At the vdW-DF-cx level, a (100) slab of magnesium tantalum niobium oxide MgTaNbO6 (space group P-42_1m, no. 113) (d_slab = 9.5 Å) shows a CBM depth below vacuum of 5.04 eV. As measured, ZnO (P63mc) has a transverse speed of sound of 2.84 km/s (Voigt-Reuss-Hill average of measured elastic constants) and a Debye temperature of 415 K. As measured, ZnO (hexagonal, point group 6mm, P63mc) has a longitudinal speed of sound of 6400 m/s (single crystal, extensional mode). At the PET-OMat-S (machine-learned potential) level, B1 ZnO shows a polycrystalline longitudinal elastic wave velocity vl of 5.971 km s⁻¹, a shear sound speed (polycrystalline) of 2.928 km s⁻¹ and a θD from the mean sound velocity of 451.1 K. At the DFT (PBEsol) level, a neutral Rb vacancy (V(Rb)) (3-fold site) in anticotunnite Rb2S (24-atom supercell, S-rich conditions) shows a defect formation enthalpy ΔHf of 0.98 eV. At the DFT (PBEsol) level, MgZn3Si4O12 (space group C2, no. 5) shows an electron band mass of 0.47 m_0. At the WC level, substitutional As on the Ge site (As(Ge)) in ordered PtGe0.5Si0.5 (space group P2_1/m, no. 11) (25% As-doped) shows a density of states within about 0.4 eV of the Fermi energy of 0.326 states/eV per atom. At the HSE03 level, Zn substituting for In in InGa3S4 (space group P3m1) (1 in 4) shows a theoretical maximum gap around the Fermi energy of 1.611 eV and a theoretical E_LUMO − E_HOMO of 0.000 eV. According to DFT (PBEsol), the (010) surface of TiTaAl4 (space group Amm2) (3.9 Å film) has an average nearest-neighbour interatomic distance of 2.729 Å, a slab thickness between the outermost nuclei of 2.100 Å and a minimum distance between any two atoms of 2.634 Å. According to DFT (r2SCAN), P substituting for Ge (site 2 of 5) in Ge9Si (space group I-4m2) (1 in 27) has an a of 4.001 Å, a c lattice constant of 28.12 Å, a doped-site bond distance d_avg, averaged over the 4 nearest neighbours of 2.418 Å and a relative change in mean atomic volume of 0.040 %. According to PET-MAD-S 1.6 (machine-learned potential), a (11-20) slab of Au-Ga-Al compound AuGaAl (space group R-3m, no. 166) (d_slab = 8.5 Å) has an E_surf of 1.08 J m⁻². At the DFT (r2SCAN) level, the (100) surface of Ni3Sn (space group Pmmn) (4.2 Å film) (remark: doubtful: it includes the strain energy of another functional's geometry) shows an E_surf of 1.51 J m⁻². According to rSCAN, a (11-20) slab of cadmium tin arsenide CdSnAs2 (space group R-3m, no. 166) (d_slab = 7.9 Å) (remark: doubtful: it includes the strain energy of another functional's geometry) has an E_surf of 0.50 J m⁻². At the DFT (PBE) level, a (010) slab of Ni-Au-Sn compound NiAuSn8 (space group C222, no. 21) (d_slab = 5.8 Å) (remark: doubtful) shows a density of states within about 0.2 eV of the Fermi energy of 0.193 states/eV per atom. At the DFT (LDA) level, a neutral W vacancy (site 3 of 3) in W3MoS8 (space group Pmm2) (24-atom cell, from the pure elements) (remark: doubtful: it includes the strain energy of another functional's geometry) shows a defect formation enthalpy ΔHf of 6.88 eV. At the rVV10 level, a freestanding sheet of HfSTe (space group P3m1, no. 156) (layer count 4) (remark: doubtful) shows an E_vac − EF of 4.92 eV. At the SCAN level, Si4Ge3C (space group P-43m, no. 215) shows a density of states within about 0.4 eV of the Fermi energy of 0.054 states/eV per atom and an energy relative to the composition-weighted average of SiGe and SiC in their F-43m forms of 278.3 meV atom⁻¹. According to DFT (r2SCAN), CdZn2S2Se (space group I-4m2, no. 119) has a volume of 22.5 Å³ per atom. According to DFT (PBE), a (11-20) slab of ordered KCl0.5Br0.5 (space group R-3m, no. 166) (d_slab = 6.6 Å) has a CBM depth below vacuum of 1.69 eV. According to DFT (PBEsol), CdZn2S2Te (space group P3m1, no. 156) has an a of 4.036 Å and a c lattice constant of 20.13 Å. When bulk Sn3SSe5 (alloy, P-3m1) is measured, the optical gap is 1.41 eV (300 K, piezoreflectance). According to HSE06@PBE, a freestanding sheet of Sn3SSe5 (space group R3, no. 146) (layer count 2) has a theoretical energy band gap of 1.42 eV. According to DFT (PBEsol), HgZnSeTe (space group R3m) (remark: doubtful) has a G_VRH of 18.45 GPa, a Hill Young's modulus EH of 49.39 GPa, an elastic stiffness c11 of 79.28 GPa, an elastic stiffness c12 of 38.39 GPa, an elastic stiffness c13 of 33.48 GPa and an elastic stiffness c33 of 89.15 GPa. At the DFT (PBEsol) level, Cd4HgSSe4 (space group R3m) shows a G_VRH of 15.03 GPa, a Hill Young's modulus EH of 41.22 GPa, an elastic stiffness c11 of 78.37 GPa, an elastic stiffness c12 of 43.83 GPa, an elastic stiffness c13 of 38.33 GPa and an elastic stiffness c33 of 83.71 GPa. At the MACE-MPA-0+D3(BJ) (machine-learned potential) level, defect chalcopyrite CdIn2Se4 shows an enthalpy of formation of -0.57 eV atom⁻¹. According to HSEsol, substitutional Fe on the W site (Fe(W)) in 2H-WSe2 (+4.5% equibiaxial strain parallel to (0001), Fe doping level 25%) has a theoretical E_LUMO − E_HOMO of 0.000 eV, a cell spin magnetic moment of 2.025 μB and a largest on-site spin moment of 2.864 μB. According to r2SCAN+D3(BJ), a neutral Cd vacancy (site 1 of 2) in MgCdZnO3 (space group P3m1) (36-atom cell, from the pure elements) (remark: doubtful: it includes the strain energy of another functional's geometry) has a defect formation enthalpy ΔHf of 5.70 eV.